DFT results

According to optB88-vdW, B4N3P (P-43m) has a volume of 7 Å³/atom.
According to PBEsol, SnWO<sub>5</sub> (Pm, #6) has a minimum distance from O to its nearest neighbors of 1.799 Å and a longest O–X distance (X = first-shell neighbor) of 2.167 Å.
At the HSE06 level, α-cuprous aluminum chloride (+3% [001]/[110] shear strain) shows a calculated band gap E<sub>g</sub> of 4.5 eV. When unstrained CuAlCl4 (P-42c) is measured, the optical gap is 4.3 eV (powder, diffuse reflectance edge).
At the PBEsol level, Ba<sub>2</sub>TiTaO<sub>6</sub> (P4/mmm, #123) (under biaxial strain of +2.4% in the (100) plane) shows a volume of 14 Å³/atom.
According to LDA (VWN), rock-salt VC (Fm-3m) (at 3 GPa) has a density of electronic states g(E) within roughly 0.2 eV on either side of the Fermi level of 0.546 states/eV per atom and an average Fermi velocity of 4.785 10⁵ m/s.
At the MACE-MPA-0 (machine-learned potential) level, boron nitride (P-6m2, #187) shows an energy relative to wurtzite of 2451 meV/atom.
At the PBEsol level, Cu<sub>3</sub>Pt (Pm-3m, #221) (remark: without LO-TO splitting) shows a highest-frequency Γ mode without LO–TO splitting of 246 cm⁻¹.
According to PBEsol, HfNi<sub>6</sub>Ge<sub>3</sub>Si<sub>3</sub> (P-6m2, #187) has a density of electronic states g(E) within roughly 0.4 eV on either side of the Fermi level of 0.552 states/eV per atom.
According to PBE0@PBE, Ge<sub>2</sub>SiN<sub>4</sub> (R3m, #160) (under biaxial strain of -1.5% in the (0001) plane) has a calculated E<sub>g</sub>^dir of 3.792 eV.
At the rigid-ion Morse (force field) level, CaMgTi2O6 (Imm2) shows a volume of 11 Å³/atom.
At the MACE-MPA-0 (machine-learned potential) level, zinc-blende AlAs (F-43m) shows a modulus of rigidity (Hill average) of 35.30 GPa, a VRH-averaged elastic modulus E of 93.10 GPa, an energy relative to the Pa-3 phase of -147.2 meV/atom, a Voigt-Reuss-Hill Poisson ratio ν<sub>VRH</sub> of 0.319, an empirically estimated Vickers hardness of 5.330 GPa and a polycrystalline longitudinal sound velocity of 6.054 km/s. Experiment gives it a shear modulus of 42.4 GPa, a Young's modulus of 116 GPa, a Poisson's ratio of 0.27, a microindentation hardness of 4.8 GPa and a longitudinal speed of sound of 5.7 km/s (approximate, derived from GaAs/AlAs superlattice line frequencies with elastic model, along growth axis, Raman folded acoustic phonons).
At the LDA level, Sr<sub>2</sub>HfGeO<sub>6</sub> (Fm-3m, #225) (remark: doubtful) shows a hole conductivity effective mass (directional harmonic mean) of 1.129 m_0.
According to PBE, beta-BiPd has a lattice parameter along the a axis of 8.923 Å, a lattice constant b of 7.321 Å, a c-axis length of 10.77 Å, a D<sub>calc</sub> of 11.91 g/cm³, a mean nearest-neighbour distance of 2.899 Å and a minimum distance from Pd to its nearest neighbors of 2.888 Å. When BiPd (Cmc21) is measured, a = 8.707, b = 7.203, c = 10.662 Å (diffraction, on the paper's own axes). When BiPd (sobolevskite, P63/mmc) is measured, the density is 11.88 g/cm³ (X-ray density).
According to PBEsol, Mg<sub>2</sub>YTaO<sub>6</sub> (P4/mmm, #123) has a formation enthalpy of -2.3 eV atom⁻¹.
According to GW (G0W0@PBE), lead zirconate titanate 50/50 (P4mm, #99) (under uniaxial strain of -3% in the [110] direction) has a calculated band gap E<sub>g</sub> of 3.0 eV.
According to PBE, cadmium silicon diarsenide (R3m, #160) (under biaxial strain of +1.2% in the (0001) plane) has a density of electronic states g(E) within roughly 0.2 eV on either side of the Fermi level of 0.275 states/eV per atom.
According to PET-MAD-S 1.6 (machine-learned potential), NbW<sub>2</sub>Mo<sub>2</sub> (Fmmm, #69) has a volume of 16 Å³/atom.
At the PET-OMat-S (machine-learned potential) level, CrNbC (P2/m) shows a volume of 12 Å³/atom.
At the revPBE level, HfZr<sub>2</sub>CN<sub>2</sub> (Immm, #71) shows a density of electronic states g(E) within roughly 0.2 eV on either side of the Fermi level of 0.274 states/eV per atom.
At the PBEsol level, CsRbTeI<sub>6</sub> (F-43m, #216) (under uniaxial strain of +1.5% in the [001] direction) shows a D<sub>calc</sub> of 4.731 g/cm³, a mean nearest-neighbour distance of 3.184 Å, a minimum distance from Te to its nearest neighbors of 2.929 Å, a longest Te–X distance (X = first-shell neighbor) of 2.935 Å and a mean transverse strain ε<sub>trans</sub> of -0.471 %.
At the PBE+D3(BJ) level, Cd<sub>2</sub>SSe (P3m1, #156) (under biaxial strain of -1.2% in the (0001) plane) shows a strain energy E<sub>s</sub> of 2.712 meV/atom and a ⟨σ<sub>∥</sub>⟩ (tension positive) of -1.005 GPa.
According to PBEsol, MgLaGa (P-62m, #189) has a volume of 25 Å³/atom. When it is measured, the volume is 25.56 Å³/atom (diffraction).
According to MACE-MPA-0 (machine-learned potential), CaRuO<sub>2</sub>S (P4/mmm, #123) has a volume of 16 Å³/atom.
At the PBEsol level, rocksalt lithium iodide (remark: without LO-TO splitting) shows a highest-frequency Γ mode without LO–TO splitting of 164 cm⁻¹. As measured, LiI (Fm-3m) has a highest zone-centre phonon of 144 cm⁻¹ (film, far-infrared transmission).
At the PBEsol level, zirconium titanate (Cm, #8) (under uniaxial strain of -0.8% in the [010] direction) (remark: doubtful) shows a CBM effective mass of 4.02 m_0.
According to r2SCAN, a sheet of MgAl2H8 (+1% biaxial strain in its plane) has a calculated band gap E<sub>g</sub> of 5.3 eV.
According to PET-OMat-S (machine-learned potential), Zr<sub>2</sub>Co<sub>2</sub>In (P4/mbm, #127) has a volume of 17 Å³/atom.
At the LDA level, MgZnO<sub>2</sub> (P3m1, #156) shows a calculated E<sub>g</sub>^dir of 1.820 eV. In the lab, MgZnO2 (alloy, P63mc) shows a band gap of 4.5 eV (film).
At the PBE level, PtNi<sub>3</sub>Ge<sub>2</sub>Si<sub>2</sub> (Pm, #6) shows a density of electronic states g(E) within roughly 0.2 eV on either side of the Fermi level of 0.334 states/eV per atom.
According to PET-OMat-S (machine-learned potential), Ni3Ag3Al2 (Pmm2) (+2% biaxial strain in the (001) plane) has a volume of 14 Å³/atom.
At the PBE level, HfCo<sub>3</sub>Al<sub>2</sub> (P6/mmm, #191) shows a net spin moment of 0.1 μB/atom.
At the PBEsol level, fluorite-type cobalt disilicide (under biaxial strain of -1.6% in the (001) plane) shows a density of electronic states g(E) within roughly 0.2 eV on either side of the Fermi level of 0.336 states/eV per atom, an average Fermi velocity of 7.490 10⁵ m/s, a strain energy E<sub>s</sub> of 4.126 meV/atom and a ⟨σ<sub>∥</sub>⟩ (tension positive) of -3.392 GPa.